DFT results

Q: What does DFT-r2SCAN give for Al1 Ga3 P3 Sb1 (P3m1)?
A: The mass density is 4.193 g/cm³, the ⟨d_NN⟩ is 2.399 Å, the lattice parameter a is 3.966 Å, the c lattice constant is 13.11 Å and the average of the 4 shortest interatomic distances from the Al site is 2.401 Å.

Q: What does DFT-HSE06 give for As1 Au1 Te4 (C2/m)?
A: The E_form is 0.1 eV per atom.

Q: What does DFT-PBEsol give for Ta2HfMoP4 (Pmm2)?
A: The bulk modulus K is 200 GPa.

Q: What does DFT-PBEsol give for Al1 O2 S1 Ti4 (P-6m2)?
A: The c33 is 302.5 GPa, the c44 is 128.7 GPa, the polycrystalline Poisson's ratio ν (Hill average) is 0.262, the longitudinal sound speed in the polycrystalline material is 7.989 km/s, the transverse acoustic velocity v_T in polycrystalline form is 4.536 km/s and the Debye temperature derived from elastic moduli is 652.5 K.

Task: estimate the DFT-r2SCAN result for barium hafnium zirconium oxide (Ba2HfZrO6) (P4/mmm).
Answer: lowest zone-centre optic mode frequency (negative when imaginary) 85.62 1/cm, κ_l,avg (300 K) 6.827 W m-1 K-1, lattice thermal conductivity perpendicular to the c axis at 300 K 6.668 W m-1 K-1, phonon thermal conductivity along the c-axis at 300 K 7.145 W m-1 K-1 and average lattice thermal conductivity of the isotopically pure crystal at 300 K 6.867 W m-1 K-1

Q: What does DFT-PBEsol give for As1 H1 Mg1 Sr1 (P3m1) (remark: doubtful: it relaxed to a cell whose proportions differ from the given one's by over 8%; without LO-TO splitting)?
A: The highest-frequency Γ mode without LO–TO splitting is 785 1/cm.

Q: What does DFT-PBEsol give for Cl2 F1 Lu1 (C2/c) (pressure: 4 GPa) (remark: without LO-TO splitting)?
A: The highest-frequency Γ mode without LO–TO splitting is 513 1/cm.

Q: What does rigid-ion Morse (force field) give for ordered Mg0.6Zn0.4O (R-3m) (pressure: 2 GPa)?
A: The volume per atom is 9 Å³/atom.

Q: What does DFT-PBEsol give for Ba1 S1 Se1 Sn1 (Pmm2)?
A: The hole effective mass (harmonic mean over directions) is 0.146 mₑ.

Q: What does DFT-r2SCAN give for LuVS4 (C2/c) (on the lattice of LuNbS4)?
A: The ⟨d_NN⟩ is 2.356 Å and the average of the 6 shortest interatomic distances from the V site is 2.411 Å.

Q: What does BEEF-vdW give for magnesium tin telluride (Mg3SnTe4) (R-3m)?
A: The density of states within about 0.2 eV of the Fermi energy is 0.041 states/eV per atom.

Task: estimate the DFT-r2SCAN result for As3 Be2 P1 Sn2 (C2) ((001) biaxial strain, ε = -1.5%).
Answer: volume per atom 21 Å³/atom

Task: estimate the DFT-r2SCAN result for Al2Se3 (Imm2).
Answer: bulk modulus K 33 GPa

Q: What does DFT-PBEsol give for yttrium tin nitride (Y4Sn2N) (I4/mmm)?
A: The c33 is 144.4 GPa, the c44 is 22.02 GPa, the polycrystalline Poisson's ratio ν (Hill average) is 0.291, the longitudinal sound speed in the polycrystalline material is 4.689 km/s, the transverse acoustic velocity v_T in polycrystalline form is 2.548 km/s and the Debye temperature derived from elastic moduli is 292.0 K.

Task: estimate the r²SCAN+D3(BJ)-ATM result for the Ba-Sn-Pd compound BaSn3Pd (I4mm).
Answer: E_form -0.7 eV per atom

Task: estimate the DFT-PBEsol result for titanium oxide (TiO2) (I4/mmm).
Answer: volume per atom 25 Å³/atom
Experimentally, TiO2 (P42/mnm) has a volume of 10.41 Å³/atom (diffraction).

Q: What does PBEsol+DMFT give for Ti3TeO5 (P31m)?
A: The highest long-lived on-site d-electron moment in the paramagnetic (PM) phase is 0.000 Bohr magnetons and the maximum instantaneous local moment of a d shell is 1.225 Bohr magnetons.

Task: estimate the MACE-MPA-0 (machine-learned potential) result for the Fe-Al-Sn compound Fe3Al2Sn (P-3m1).
Answer: volume per atom 13 Å³/atom

Task: estimate the DFT-r2SCAN result for CaMgGa2Al (F222).
Answer: density of states within about 0.4 eV of the Fermi energy 0.235 states/eV per atom

Task: estimate the DFT-PBEsol result for Ge1 Mg1 Na2 Te4 (I-42m).
Answer: volume per atom 29 Å³/atom

Task: estimate the DFT-HSE06 result for ordered Sc0.2Ga0.8N (I4/m).
Answer: volume per atom 10 Å³/atom

Q: What does HSE12s+SOC give for platinum antimonide (PtSb2) (Fm-3m) (remark: doubtful)?
A: The average Fermi velocity is 6.848 10⁵ m/s.

Task: estimate the DFT-r2SCAN result for MgTiZn6 (P4/mmm).
Answer: density of states within about 0.2 eV of the Fermi energy 0.568 states/eV per atom

Q: What does DFT-HSE06 give for ordered Cd0.25Mg0.75Se (Pmm2)?
A: The theoretical direct gap E_g,dir is 2.918 eV.

Q: What does DFT-r2SCAN give for Ga1 I1 O6 Pb1 (P312) ((0001) biaxial strain, ε = -0.5%)?
A: The static k value is 17.

Task: estimate the DFT-PBEsol result for strontium lanthanum iron oxide (Sr2LaFeO6) (Fm-3m) (remark: not the ground state).
Answer: E_form -2.4 eV per atom

Task: estimate the PET-OMat-S (machine-learned potential) result for the Nb-Mo-Pt compound NbMoPt6 (P-6m2).
Answer: E_form -0.4 eV per atom

Task: estimate the DFT-r2SCAN result for As1 La2 O8 V1 (I-4m2).
Answer: theoretical band-gap energy 3.9 eV

Q: What does r²SCAN+rVV10 give for the Ni-Cu compound NiCu3 (Pm-3m)?
A: The E_form is 0.0 eV per atom.

Task: estimate the DFT (LDA) result for Cu2ZrP2 (P-3m1) (remark: without LO-TO splitting).
Answer: highest-frequency Γ mode without LO–TO splitting 363 1/cm

Task: estimate the LAK result for the Rh-Cu compound RhCu (P4/nmm).
Answer: volume per atom 14 Å³/atom

Q: What does DFT-PBEsol give for chromium zinc boride (Cr2ZnB) (P6_3/mmc)?
A: The bulk modulus K is 172 GPa.